DFT results

Calculations on BaNiO3-type BaTiS3 (+1% uniaxial strain along [1-100]) with DFT (PBE) yield a volume per atom of 23.6 A^3/atom. When unstrained BaTiS3 (P63/mmc) is measured, the volume is 22.92 Å³/atom (diffraction). Calculations on BaAl2Te4 [I422, no. 97] with revPBE yield a volume per atom of 38.0 A^3/atom. Experiment gives BaAl2Te4 (P4/nbm) a volume of 34.77 Å³/atom (diffraction). With PET-OMAD-S+D3(BJ) (machine-learned potential), we obtain for ScBAl2N4 [P-42m, no. 111] a volume per atom of 9.9 A^3/atom. Calculations on NbN [Fm-3m, no. 225] with r2SCAN meta-GGA yield a volume per atom of 10.7 A^3/atom. Experimentally, it has a volume of 10.57 Å³/atom (diffraction). With MACE-MPA-0 (machine-learned potential), we obtain for LaMnGa2 [P4/mmm, no. 123] a volume per atom of 20.2 A^3/atom. Calculations on VSi [Cmmm, no. 65] with PET-OMat-S (machine-learned potential) yield a volume per atom of 13.0 A^3/atom. With DFT-LDA, we obtain for SbNiS3 [C2/m, no. 12] (at 4.5 GPa) a volume per atom of 17.3 A^3/atom. Calculations on ordered Sn0.25Ge0.5Si0.25O2 [Cmm2, no. 35] with r2SCAN meta-GGA yield a volume per atom of 9.6 A^3/atom. Calculations on NiFe [R-3m] with EAM (force field) yield a volume per atom of 11.3 A^3/atom. Measurements on NiFe (P4/mmm) find a volume of 11.49 Å³/atom (diffraction). With revPBE, we obtain for Ba2TiPbO6 [Fm-3m, no. 225] a volume per atom of 15.1 A^3/atom. With SevenNet-l3i5 (machine-learned potential), we obtain for rock-salt SnSe [Fm-3m] (+1.6% biaxial strain in the (001) plane) a volume per atom of 28.6 A^3/atom. Experiment gives unstrained SnSe (Fm-3m) a volume of 27.27 Å³/atom (diffraction). With DFT-LDA, we obtain for Ni [I4/mmm, no. 139] a volume per atom of 10.1 A^3/atom. When Ni (Fm-3m) is measured, the volume is 10.94 Å³/atom (293 K, diffraction). With DFT-LDA, we obtain for Laves phase RbBi2 a volume per atom of 35.6 A^3/atom. Calculations on Al6ScInN8 [R-3m] with DFT (PBE) yield a volume per atom of 9.4 A^3/atom. Calculations on SnMoSe2Te2 [P-6m2] with optB88-vdW yield a volume per atom of 26.7 A^3/atom. With DFT (PBEsol), we obtain for AuCuSn2 [P-31m, no. 162] a volume per atom of 20.5 A^3/atom. With DFT-LDA, we obtain for Te [Pm-3m] (at 1.5 GPa) a volume per atom of 29.7 A^3/atom. When Te (P3221) at ambient pressure is measured, the volume is 33.77 Å³/atom (diffraction). Calculations on 6H-ZnS (-1.5% uniaxial strain along [0001]) with PET-OMAD-S (machine-learned potential) yield a volume per atom of 19.1 A^3/atom. When unstrained ZnS (10-layer polytype, P63mc) is measured, the volume is 19.76 Å³/atom (diffraction). Calculations on RuMoN2 [R-3m, no. 166] (at 2 GPa) with PET-OMat-S (machine-learned potential) yield a volume per atom of 9.8 A^3/atom. With DFT (PBEsol), we obtain for PtPdTe4 [P2/m, no. 10] (+1% biaxial strain in the (001) plane) a volume per atom of 24.4 A^3/atom. With DFT (PBE), we obtain for AuGaSe2 [I-42m, no. 121] a volume per atom of 24.6 A^3/atom. With CHGNet 0.3.0+D3(BJ) (machine-learned potential), we obtain for InTe [P6_3/mmc, no. 194] (remark: doubtful: it relaxed to a cell whose proportions differ from the given one's by over 8%) a volume per atom of 35.0 A^3/atom. Measurements on InTe (Fm-3m) find a volume of 29.22 Å³/atom (diffraction). Calculations on ordered In0.75Ga0.25P0.25As0.75 [R3m, no. 160] (+3% uniaxial strain along [11-20]) with DFT (PBEsol) yield a volume per atom of 26.5 A^3/atom. With LAK, we obtain for PbSi2C3 [P3m1, no. 156] a volume per atom of 13.1 A^3/atom.